Q: What does DFT-HSE06 give for In3AlP3As (R3m)?
A: The calculated bandgap energy is 1.70 eV.

Task: estimate the DFT-r2SCAN result for magnesium metavanadate (MgV₂O₆) (Amm2).
Answer: average volume per atom 14.8 A^3/atom
As measured, MgV2O6 (C2/m) has a volume of 11.28 Å³/atom (diffraction).

Q: What does PET-MAD-S 1.6 (machine-learned potential) give for Au2Al (C2/m) (remark: without LO-TO splitting)?
A: The highest Γ-point phonon frequency is 294 cm⁻¹.

Task: estimate the DFT-r2SCAN result for Ti₃TaSn₂ (P3̄m1).
Answer: average volume per atom 18.1 A^3/atom

Q: What does RPA@r2SCAN give for NbV5In2 (I4/mmm)?
A: The mixing enthalpy with respect to P4/mmm Nb₃In and P4/mmm V₃In is 10.26 meV/atom.

Q: What does DD-r2SCANH give for SrBiBS₄ (C2/m) (-2.4% isotropic strain within the (100) plane)?
A: The calculated lowest direct band-gap energy E_dir is 2.908 eV.

Q: What does DFT (LDA) give for Hf3ZrBi2P2 (P3m1)?
A: The average volume per atom is 20.5 A^3/atom.

Task: estimate the DFT-r2SCAN result for BaO (P63mc) (remark: doubtful: two programs disagree under PBEsol).
Answer: static k value 17.0
Measurements on BaO (Fm-3m) find a static permittivity of 34 (298 K).